Task: estimate the Boltzmann equation in r²SCAN result for CaHgO2 (space group R-3m) (temperature: 300, grain: 20).
Answer: average κL at 300 K (BTE, r2SCAN) 15.77 W/mK, lowest directional κL at 300 K (r2SCAN, phonon BTE) 13.90 W/mK, ratio of κL in the most conductive direction to that in the least conductive at 300 K (Boltzmann transport, r²SCAN) 1.40, average frequency-normalised phonon linewidth at 300 K (Boltzmann transport, r2SCAN) 2.21 %, coherence fraction κC/(κP + κC) at 300 K from r2SCAN BTE calculations 1.06 % and r2SCAN orientationally averaged lattice thermal conductivity κ_lat for 20 nm grains at 300 K 5.6 W/mK

As measured, SSc (Fm-3m) has a volume of 17.23 Å³/atom (diffraction).
Q: What does DFT (r2SCAN) give for SSc (space group P63/mmc)?
A: The mean atomic volume is 18 A^3/atom.

Task: estimate the DFT (r2SCAN) result for As2GaSi5SrZn (space group P3m1).
Answer: heat of formation -0.3 eV atom⁻¹

Q: What does DFT (r2SCAN) give for AuCu2Se4V (10-13) (space group P-3m1)?
A: The surface energy γ is 0.4 J/m².

Q: What does hybrid DFT (HSE06) give for pyrochlore O7Pt2Y2?
A: The mean atomic volume is 12 A^3/atom.

Q: What does r²SCAN+rVV10 give for PbPtS (space group P213)?
A: The mean atomic volume is 20 A^3/atom.

Task: estimate the r²SCAN+rVV10 result for Ta2W3Ge2Si8 (space group I4/mmm).
Answer: G 181 GPa and elastic modulus 422 GPa

Task: estimate the DFT (r2SCAN) result for AsRbSiTe (space group P63mc).
Answer: mean atomic volume 32 A^3/atom

Task: estimate the phonons alone in r²SCAN, at 300 K result for CNTi2 (space group I41/amd).
Answer: electron mean free path λ at 300 K (r2SCAN) 7.3 nm

Experimentally, Ba2O4Ti (P21/c) has a formation enthalpy of -538 kcal/mol, or -3.333 eV/atom (298 K).
Task: estimate the r²SCAN+U result for Ba2O4Ti (space group P21/c).
Answer: heat of formation -3.3 eV atom⁻¹

Q: What does DFT (r2SCAN) give for Fe3Co2Ir3 (space group R-3m)?
A: The mean atomic volume is 13 A^3/atom.

Task: estimate the r²SCAN+D3 result for CdSiTe3 (space group P-31m).
Answer: mass per unit volume 5.89 g/cc, decomposition energy (negative if stable) 96 meV atom⁻¹ and D(EF) 0.79 per eV per atom